A (110)-oriented surface of AgCd4Li3Rh4Sn4 in P-43m was studied in DFT (r2SCAN) (remark: on the LiRh2AgCd2Sn2 side of (110), nearest to Rh), where its dissociative adsorption barrier of gas-phase H2 (r2SCAN) equals 0.07 eV. Within DFT (r2SCAN), the (11-20) surface of Ru3Ge in P63/mmc (remark: perhaps lowered by a distortion) is found to have an E_surf of 1.78 J m⁻². Within DFT (r2SCAN), a (001)-oriented surface of Al4PtRu3 in Pmmm is found to have an E_surf of 2.27 J m⁻². Within r2SCAN+rVV10, Mg3TeSe2 in Cmcm is found to have a net spin moment of 0.00 μB/atom. A (11-20)-oriented surface of BPt3 in P6_322 was studied in RPBE, where its E_surf equals 1.12 J m⁻². Within DFT (r2SCAN), a (101)-oriented surface of LaMg2Zn4 in I4/mmm (remark: perhaps lowered by a distortion) is found to have an E_surf of 0.88 J m⁻². Within DFT (r2SCAN), O3PtZn in R-3 is found to have a ρ_calc of 9.44 g cm⁻³, a ΔE vs. competing phases of 40 meV atom⁻¹ and a crystal binding energy relative to isolated atoms of 4.15 eV atom⁻¹. Within DFT (r2SCAN), VBO4 in I41/amd is found to have a formation enthalpy of -2.34 eV atom⁻¹. Within r2SCAN+rVV10, Au2BiLa4Y in P2_12_12_1 (remark: the magnetic order is undecided) is found to have a largest local moment of 0.09 μ_B, a saturation magnetization of 0.04 T and a magnitude of the spin polarization at the Fermi level of 2 %. Au5Be10Rh7 in Amm2 was studied in DFT (r2SCAN), where its net spin moment equals 0.00 μB/atom. Within DFT (r2SCAN), DySe2 in P4/nmm is found to have a ρ_calc of 7.81 g cm⁻³, a ΔE vs. competing phases of 35 meV atom⁻¹ and an electronic DOS g(E_F) of 0.13 per eV per atom. Sc7Ta2N7 in P4/nmm was studied in DFT (r2SCAN), where its atomic volume equals 12.3 Å3/atom. Ti3CN in P3112 was studied in DFT (r2SCAN), where its atomic volume equals 11.7 Å3/atom. LaO6Ta2 in C2/m was studied in DFT (r2SCAN), where its net spin moment equals 0.00 μB/atom. Within DFT (r2SCAN), ClCu2HLa4PdSi3 in R3m is found to have a formation enthalpy of -0.98 eV atom⁻¹. GaN was studied in hybrid DFT (HSE06), where its bulk modulus calculated with the HSE06 hybrid functional equals 199 GPa, its shear modulus calculated with the HSE06 hybrid functional equals 116 GPa and its HSE06 Young's modulus equals 291 GPa. Experiment gives it a bulk modulus of 187 GPa (wurtzite, bulk material, high-pressure X-ray diffraction), a shear modulus of 123 GPa (isotropic average of measured elastic constants) and a Young's modulus of 294 GPa. AlFe2Hf in Fm-3m was studied in DFT (r2SCAN), where its formation enthalpy equals -0.17 eV atom⁻¹. The (111) surface of NiAuAl in P4/nmm (no spin) was studied in r2SCAN+rVV10, where its vacuum work function equals 4.82 eV. Within r2SCAN+rVV10, H4P2Sr3 in C2/m is found to have a ρ_calc of 3.14 g cm⁻³, a ΔE vs. competing phases of 24 meV atom⁻¹ and a crystal binding energy relative to isolated atoms of 3.29 eV atom⁻¹. Within hybrid DFT (HSE06), Ba12O36RhSr5U6 in P-1 is found to have a ρ_calc of 6.83 g cm⁻³ and a ΔE vs. competing phases of 28 meV atom⁻¹. Within DFT (r2SCAN), AlF6La in R-3 is found to have a formation enthalpy of -4.15 eV atom⁻¹. A (201)-oriented surface of Ag2O2Zn in P4_12_12 was studied in DFT (r2SCAN), where its E_surf equals 0.87 J m⁻². LuO4W in P2/c was studied in r2SCAN+U, where its formation enthalpy equals -2.95 eV atom⁻¹. Within DFT (r2SCAN), BeBi18CIn4Zr30 in P31m is found to have a net spin moment of 0.00 μB/atom. Hf5N4Te3 in P-6m2 was studied in DFT (r2SCAN), where its ρ_calc equals 10.51 g cm⁻³, its crystal binding energy relative to isolated atoms equals 6.30 eV atom⁻¹ and its electronic DOS g(E_F) equals 0.127 per eV per atom. Within r2SCANh, Pt31S32Sn in Imm2 is found to have a ρ_calc of 9.95 g cm⁻³ and a ΔE vs. competing phases of 17 meV atom⁻¹. Within hybrid DFT (HSE06), GaKO5Rb2 in P-1 is found to have a calculated bandgap energy of 4.63 eV. TaCo in C2 was studied in DFT (r2SCAN), where its atomic volume equals 14.1 Å3/atom. B11C3N10 in P-6m2 was studied in hybrid DFT (HSE06), where its calculated bandgap energy equals 1.61 eV. O7Si2Ti2 in C2/m was studied in r2SCANh, where its atomic volume equals 11.0 Å3/atom. Within DFT (r2SCAN), Sm2Zr2O7 in Fd-3m (remark: 4f moments left out) is found to have a net spin moment of 0.00 μB/atom. Within DFT (r2SCAN), FeHgTi2 in P4/nmm is found to have a net spin moment of 0.00 μB/atom.